crystal & symmetry & case & theory & remark & result & observed \\
\hline
tetragonal AgAs$_{2}$ & I4/mmm, tetragonal & - & DFT (PBEsol) & doubtful: it includes the strain energy of another functional's geometry & ΔH$_{f}$ 0.26 eV per atom & - \\
InAlN2 & P3m1 & - & DFT (PBEsol) & - & length of lattice vector a 3.307 angstrom; unit cell dimension c 5.449 angstrom; mass density 5.463 g cm⁻³; mean nearest-neighbour distance 1.953 angstrom & - \\
MoAg & P-6m2 & on the lattice of CoAg & DFT-LDA & - & density of states within about 0.2 eV of the Fermi energy 0.659 states/eV per atom; Fermi-surface average of v$_{F}$ 6.231 10⁵ m/s & - \\
tetragonal Zn$_{4}$PbS$_{5}$ & I$\bar{4}$m2, tetragonal & - & PET-MAD-S 1.6 (machine-learned potential) & - & ΔH$_{f}$ -0.86 eV per atom & - \\
cubic silver telluride (Ag$_{2}$Te) & F$\bar{4}$3m, cubic & at 0.5 GPa & DFT (PBE) & - & volume per atom 24.2 Å³/atom & Ag2Te (P21/c) at ambient pressure: volume 22.61 Å³/atom (diffraction) \\
L12 GaFe$_{3}$ & - & -0.75% biaxial strain in the (001) plane & DFT (PBE) & - & density of states within about 0.2 eV of the Fermi energy 0.499 states/eV per atom; Fermi-surface average of v$_{F}$ 2.708 10⁵ m/s; spin polarization ratio near the Fermi energy -13.63 %; maximum atom-resolved spin moment 2.354 μ_B & unstrained GaFe3 (Fm-3m): ordered moment 1.5 μB (for Fe, 298 K, site A) \\
1T-tantalum diselenide & - & - & DFT-LDA & - & calculated E$_{gap}$ 0.00 eV & TaSe2 (2H, P63/mmc): band gap 0 eV (a metal, no gap) \\
WPI & - & ultrathin sheet, -3% biaxial strain in its plane & MACE-MPA-0 (machine-learned potential) & - & frequency of the lowest Γ-point optical mode (negative values denote imaginary frequencies) 111.5 cm-1 & - \\
rhombohedral Mg$_{2}$AsI & R3m, rhombohedral & - & PBE+D3(BJ) & - & shear modulus (VRH average) 9.91 GPa; Hill-averaged Young's modulus 26.44 GPa; C$_{11}$ 59.47 GPa; C$_{12}$ 33.47 GPa; C$_{13}$ 10.22 GPa & - \\
TiSSe & - & sheet, on the lattice of HfSSe & HSE06 hybrid DFT & - & calculated minimum direct energy gap 0.928 eV & - \\
rhombohedral cadmium chloride (CdCl$_{2}$) & R$\bar{3}$m, rhombohedral & +0.75% biaxial strain in the (0001) plane & DFT-LDA & without LO-TO splitting & maximum zone-center phonon frequency (no LO-TO splitting) 232 cm-1 & - \\
trigonal Al$_{3}$P$_{2}$As & P3m1, trigonal & -3.6% uniaxial strain along [0001] & r²SCAN+D3(BJ)-ATM & - & volume per atom 20.6 Å³/atom & - \\
hexagonal palladium silicide (Pd$_{2}$Si) & P$\bar{6}$2m, hexagonal & -2% biaxial strain in the (0001) plane & r2SCAN meta-GGA & - & volume per atom 14.0 Å³/atom & unstrained Pd2Si (P-62m): volume 13.94 Å³/atom (diffraction) \\
zinc-blende ZnSe & F-43m & - & GW (G0W0 from PBEsol) & - & calculated E$_{gap}$ 2.33 eV & band gap 2.69 eV (direct) \\
rhombohedral Cd$_{6}$Se$_{5}$Te & R3, rhombohedral & - & PET-OMAD-S (machine-learned potential) & - & ΔH$_{f}$ -0.53 eV per atom & - \\
zinc blende magnesium telluride & - & - & DFT (PBE) & - & K$_{0}$ 34 GPa & - \\
ferroelectric lithium niobate & R3c, rhombohedral & +1% uniaxial strain along [11-20] & HSE06@PBE & - & calculated E$_{gap}$ 5.41 eV & unstrained LiNbO3 (R3c): optical gap 3.79 eV \\
YScInN3 & I4mm & -2% biaxial strain in the (100) plane & SCAN & - & calculated E$_{gap}$ 0.96 eV & - \\
tetragonal ZnCdO$_{2}$ & P$\bar{4}$m2, tetragonal & +2.4% biaxial strain in the (001) plane & DFT (PBEsol) & - & frequency of the lowest Γ-point optical mode (negative values denote imaginary frequencies) 99.96 cm-1 & - \\
rhombohedral GeSi$_{4}$C$_{5}$ & R3m, rhombohedral & - & GFN1-xTB (tight binding) & - & volume per atom 11.5 Å³/atom & - \\
CdZnW2O8 & P2 & -2% biaxial strain in the (001) plane & DFT (PBEsol) & - & volume per atom 11.5 Å³/atom & - \\
Cd2SSe & P-4m2 & +3% biaxial strain in the (001) plane & r2SCAN meta-GGA & - & volume per atom 27.5 Å³/atom & - \\
WMoS2Se2 & P3m1 & -4.5% biaxial strain in the (0001) plane & HSE06 hybrid DFT & - & calculated minimum direct energy gap 2.165 eV & WMoS2Se2 (alloy, P63/mmc): optical gap 1.74 eV (nanostructure, UV-Vis absorbance) \\
monoclinic Bi$_{7}$Cs$_{3}$Se$_{12}$ & Cm, monoclinic & -1% uniaxial strain along [100] & DFT (PBEsol) & - & volume per atom 32.4 Å³/atom & unstrained Bi7Cs3Se12 (Cm): volume 33.29 Å³/atom (293 K, diffraction) \\